HSE06 run on Mg2SbN3 in Aem2 finished: calculated bandgap energy = 2.63 eV
r²SCAN run on UNbN2 in R-3m finished: calculated bandgap energy = 0.00 eV
r²SCAN+U run on FeF3 in R-3 finished: calculated bandgap energy = 3.86 eV
HSE06 run on CsSnSb in P6_3mc finished: calculated bandgap energy = 0.60 eV
r²SCAN+rVV10 run on Rb2Te2 in Pbam finished: calculated bandgap energy = 1.13 eV
HSE06 run on Li2SO4·H2O in P2_1 finished: calculated bandgap energy = 7.70 eV
r²SCAN run on KSmGeSe4 in P2_1 (remark: 4f levels left out) finished: calculated bandgap energy = 2.08 eV; vs expt.: band gap 2.2 eV
HSE06 run on LuHS2 in Cmc2_1 finished: calculated bandgap energy = 3.04 eV
r²SCAN run on Rb2Sr4PbBi2 in I4/mmm finished: calculated bandgap energy = 0.87 eV
HSE06 run on AgAlS2 in P3m1 finished: calculated bandgap energy = 2.86 eV; vs expt.: AgAlS2 (chalcopyrite, I-42d): band gap 3.13 eV
DD-r²SCANH with spin-orbit coupling run on NaAg3Bi2O6 in P6_322 finished: calculated bandgap energy = 2.54 eV
HSE06+D3 run on KPbIF2 in I4mm finished: calculated bandgap energy = 3.73 eV
HSE06 run on KTl2Ag3S3 in R-3c finished: calculated bandgap energy = 1.33 eV
r²SCAN run on LiTi3O2N2 in C2/m finished: calculated bandgap energy = 0.00 eV
r²SCANh run on Lu2TiWO8 in P2 finished: calculated bandgap energy = 4.25 eV
HSE06 run on BaCu2Te2 in Pnma finished: calculated bandgap energy = 1.23 eV
DD-RSH-CAM run on Sc2Cl3 in C2/m finished: calculated bandgap energy = 1.40 eV
r²SCAN+U run on Mo2OF4 in Cmmm finished: calculated bandgap energy = 2.46 eV
r²SCAN run on Mg2In3 in P4/m finished: calculated bandgap energy = 0.00 eV
PBE run on AgBa2TaO6 in Fm-3m finished: calculated bandgap energy = 0.00 eV
HSE06 run on K6Na5Al3H18 in Cmmm finished: calculated bandgap energy = 0.98 eV
HSE06 run on BaTl3InPo3 in Fmm2 finished: calculated bandgap energy = 0.20 eV
HSE06 run on perovskite RbVF3 finished: calculated bandgap energy = 4.19 eV
HSE06 run on Sr2CaMgSi2 in P2_1/m finished: calculated bandgap energy = 0.40 eV